Computed values

Task: estimate the HSE06 result for Ga2AlNAs2 (P3m1).
Answer: lowest optical-branch frequency at the BZ center (negative for an imaginary mode) 62.77 cm-1

Q: What does OFR2 give for TiNbMo₃ (R3m)?
A: The E_form is -0.15 eV/atom.

Q: What does GGA-PBEsol give for rhombohedral LaAlO₃ (R3̄c) (-4.5% biaxial strain parallel to (0001))?
A: The computed minimum vertical band gap is 3.269 eV.
Experiment gives unstrained LaAlO3 (R-3c) a band gap of 5.6 eV (single crystal, optical measurement).

Q: What does r²SCAN give for InAl₃N₄ (Amm2)?
A: The ρ is 4.493 g cm⁻³, the mean NN distance is 1.918 angstrom, the cell length a is 3.193 angstrom, the cell length b is 6.421 angstrom, the c-axis lattice parameter is 9.078 angstrom and the mean N-site bond distance (CN = 4) is 1.965 angstrom.

Task: estimate the PBEsol+DMFT result for Nb₆PdAu (Pm3̄).
Answer: computed electronic band gap 0.00 eV

Task: estimate the r2SCAN+D3(BJ)-ATM result for SrCu₃S₃O (Pm).
Answer: E_form -0.80 eV/atom

Q: What does GGA-PBEsol give for TaAs (I4₁md) (at 12 GPa)?
A: The relative change in volume ΔV/V_0 is -5.478 %.

Q: What does LDA (VWN) give for ZrCuAl₂ (Cmcm)?
A: The mean density of states in a window of roughly ±0.2 eV centred on E_F is 0.725 states/eV per atom.

Q: What does r²SCAN give for Pb2SiGe3 (Imm2)?
A: The mean density of states in a window of roughly ±0.2 eV centred on E_F is 0.199 states/eV per atom.

Q: What does GGA-PBEsol give for Sr₂ScSbO₆ (I4/m)?
A: The lowest optical-branch frequency at the BZ center (negative for an imaginary mode) is -56.78 cm-1, the ⟨ε_∞⟩ is 4.282, the directionally averaged long-wavelength refractive index is 2.069 and the linear birefringence (e-ray index minus o-ray index) is 0.026.

Task: estimate the rev-vdW-DF2 result for Ga₃BP₃As (Amm2).
Answer: V/N 18.8 Å3/atom

Task: estimate the GGA-PBEsol result for LaWO₄ (Cmmm) (cell parameters taken from ScWO₄).
Answer: lowest optical-branch frequency at the BZ center (negative for an imaginary mode) -279.1 cm-1

Q: What does r²SCAN give for Sc2Ni2Ge (Immm) (+2% biaxial strain in the (010) plane)?
A: The mean density of states in a window of roughly ±0.2 eV centred on E_F is 0.665 states/eV per atom, the strain energy is 8.514 meV atom⁻¹ and the mean in-plane stress (negative in compression) is 4.257 GPa.

Task: estimate the RPA@r2SCAN result for FeRuAl₄ (Cmmm).
Answer: mixing enthalpy with respect to I4/mmm RuAl₂ and I4/mmm FeAl₂ 19.12 meV atom⁻¹

Q: What does LDA give for Hf3WN4 (Cmmm)?
A: The E_form is -1.75 eV/atom.

Task: estimate the GGA-PBEsol result for Ba2AgN (R3m).
Answer: computed electronic band gap 0.39 eV